Calculated properties

Formula; Symmetry; Case; experimental value; Method; Remark; Result
ordered Sn0.5Si0.25Ge0.25; Imm2; -; -; AM05; doubtful: it includes the strain energy of another functional's geometry; formation energy 0.1 eV atom⁻¹
CuAuZnGeS4; I-4; -; -; DFT-PBEsol; -; formation energy -0.4 eV atom⁻¹
ScInSb2S6; R3m; under biaxial strain of +1.5% in the (0001) plane; -; rVV10; -; wavenumber of the lowest-lying optical phonon at the Brillouin zone centre (negative if imaginary) -30.09 cm⁻¹
Ba2SrPbPt2O6; Cm; under biaxial strain of +0.8% in the (010) plane; -; DFT-PBEsol; without LO-TO splitting; highest-frequency Γ mode without LO–TO splitting 616 cm⁻¹
Pb2CdS2Se; P-3m1; at 3 GPa; -; hybrid DFT (HSE06); -; theoretical minimum direct band gap 1.234 eV
Pd3Bi; Pmmn; -; -; hybrid DFT (HSE06); -; average volume per atom 17 Å³/atom
AuIn5; P4/mmm; -; -; DFT-PBEsol; -; "a 3.257 Å; c-axis lattice parameter 13.42 Å; density 8.995 g/cm^3; average nearest-neighbor distance 3.107 Å"
CdBe5S4Te2; P3m1; -; -; TASK; -; theoretical VBM–CBM gap 2.3 eV
HfLu2Au; P4/mmm; -; -; HISS; -; "electronic DOS in a window of about ±0.2 eV centered on the Fermi energy 0.739 states/eV per atom; mean carrier speed at the Fermi energy 3.678 10⁵ m/s"
Ru2Ni; P-3m1; under biaxial strain of +0.8% in the (0001) plane; -; TM; -; "electronic DOS in a window of about ±0.2 eV centered on the Fermi energy 1.437 states/eV per atom; mean carrier speed at the Fermi energy 3.532 10⁵ m/s; energy relative to the unstrained structure 3.043 meV atom⁻¹; mean in-plane stress (negative in compression) 5.054 GPa"
Sr2GeSe4; P21/m; on the lattice of Sr2GeS4; unstrained Sr2GeSe4 (Ama2): band gap = 2.0 eV (optical); vdW-DF2; -; theoretical minimum direct band gap 0.883 eV
half-Heusler TiCoSb; F-43m; under biaxial strain of +1.5% in the (001) plane; -; WC; -; average volume per atom 17 Å³/atom
YRuIr; Imma; under biaxial strain of -1.5% in the (001) plane; -; PBEsol+DMFT; -; "maximum dynamically screened moment of a d shell in the paramagnetic state 0.168 μ_B; instantaneous d-shell moment (maximum over sites) 1.555 μ_B; mass enhancement m*/m 1.127"
Ga3P2As; P3m1; under biaxial strain of -0.75% in the (0001) plane; -; PET-OMAD-S (machine-learned potential); -; "energy relative to the unstrained structure 1.241 meV atom⁻¹; mean in-plane stress (negative in compression) -1.282 GPa"
Ba4Tl3InSb4; Cm; -; -; DFT-PBEsol; -; compression modulus 31 GPa
ordered Sc0.25Ga0.25Al0.5N; P3m1; -; -; mBEEF; -; harmonic average of the effective mass of holes over crystal directions 0.868 m₀
Ca2La4Pd3Pt3; I4/mmm; -; -; PET-OMat-S (machine-learned potential); -; formation energy -0.9 eV atom⁻¹
La2Pt2Al; Immm; -; -; DFT (r2SCAN); -; "density 10.00 g/cm^3; average nearest-neighbor distance 2.831 Å; a 4.404 Å; unit-cell parameter b 5.757 Å; c-axis lattice parameter 9.100 Å; average Pt-site bond length (10 nearest neighbors) 2.999 Å"
In5P2Sb3; R3m; -; -; DFT-PBEsol; -; formation energy -0.1 eV atom⁻¹
In4N3As; P3m1; -3.6% uniaxial strain along [0001]; -; PET-OMat-S (machine-learned potential); -; wavenumber of the lowest-lying optical phonon at the Brillouin zone centre (negative if imaginary) 36.74 cm⁻¹
Al3PAsSb; Cm; [010]–[001] shear strain: +4.5%; -; hybrid DFT (HSE06); -; wavenumber of the lowest-lying optical phonon at the Brillouin zone centre (negative if imaginary) 54.42 cm⁻¹
PbCl4; I-42m; -; -; PBEsol+D3(BJ); -; theoretical VBM–CBM gap 1.5 eV
GaAlAsSb; R3m; -2% biaxial strain in the (0001) plane; -; DFT (r2SCAN); -; "a 4.113 Å; c-axis lattice parameter 20.75 Å; density 4.807 g/cm^3; average nearest-neighbor distance 2.500 Å; d_min(Al–first shell) 2.456 Å; d_max from Al to its first coordination shell 2.587 Å"
ordered In0.4Ga0.4Al0.2N; R3m; -; -; hybrid DFT (HSE06); -; theoretical minimum direct band gap 1.598 eV
Al2WO6; P-31m; under 10 GPa pressure; -; DFT (r2SCAN); without LO-TO splitting; highest-frequency Γ mode without LO–TO splitting 919 cm⁻¹
ordered Hg0.4Zn0.6S0.4Te0.6; Imm2; -; -; DFT (r2SCAN); doubtful: the gap is so narrow that the bands may be inverted; harmonic average of the effective mass of holes over crystal directions 0.126 m₀
BaPb2V6O18; C2; -; -; DFT-PBEsol; -; "shear sound speed (polycrystalline) 2.089 km s⁻¹; Debye temperature from elastic constants 282.7 K"
W2Ru2CN; Imm2; fixed Ti2Ru2CN cell; -; DFT (r2SCAN); -; "electronic DOS in a window of about ±0.2 eV centered on the Fermi energy 0.579 states/eV per atom; free-carrier plasma energy averaged over all directions 3.276 eV; ρ0λ averaged over transport directions 16.63 10⁻¹⁶ Ω m²"
CrCu3; Pm-3m; -; -; hybrid DFT (HSE06); "not the ground state; without LO-TO splitting"; highest-frequency Γ mode without LO–TO splitting 245 cm⁻¹
Rb2LaBiTe2S2; P2/m; -; -; vdW-DF3-opt1; doubtful; electron effective mass 0.24 m₀
Cu2CdSiS2Se2; C2; -; -; MACE-MPA-0 (machine-learned potential); -; formation energy -0.4 eV atom⁻¹
In5As2Sb3; Imm2; -; -; DFT-PBEsol; -; Debye temperature from elastic constants 209.1 K